1. Cu₂SrS₂ (I4/mmm), cell parameters taken from BaCu₂S₂: PET-OMat-S (machine-learned potential) G_VRH 16.43 GPa, VRH Young's modulus 44.53 GPa, second-order elastic constant C11 110.7 GPa, second-order elastic constant C12 13.20 GPa, second-order elastic constant C13 28.68 GPa, second-order elastic constant C33 97.98 GPa
2. α-HAlO₂: PBE+D3(BJ) G_VRH 119.5 GPa, VRH Young's modulus 285.7 GPa; vs observed: shear modulus 117.2 GPa (by Brillouin spectroscopy, on a single crystal)
3. TaRu2Co (P4/mmm): MACE-MPA-0 (machine-learned potential) G_VRH 113.4 GPa, VRH Young's modulus 298.6 GPa, second-order elastic constant C11 365.2 GPa, second-order elastic constant C12 194.0 GPa, second-order elastic constant C13 234.4 GPa, second-order elastic constant C33 392.9 GPa
4. ZnHg₄SeTe₄ (I4̄): Stillinger-Weber (force field) G_VRH 16.05 GPa, VRH Young's modulus 43.11 GPa, second-order elastic constant C11 64.89 GPa, second-order elastic constant C12 35.20 GPa, second-order elastic constant C13 37.36 GPa, second-order elastic constant C33 61.75 GPa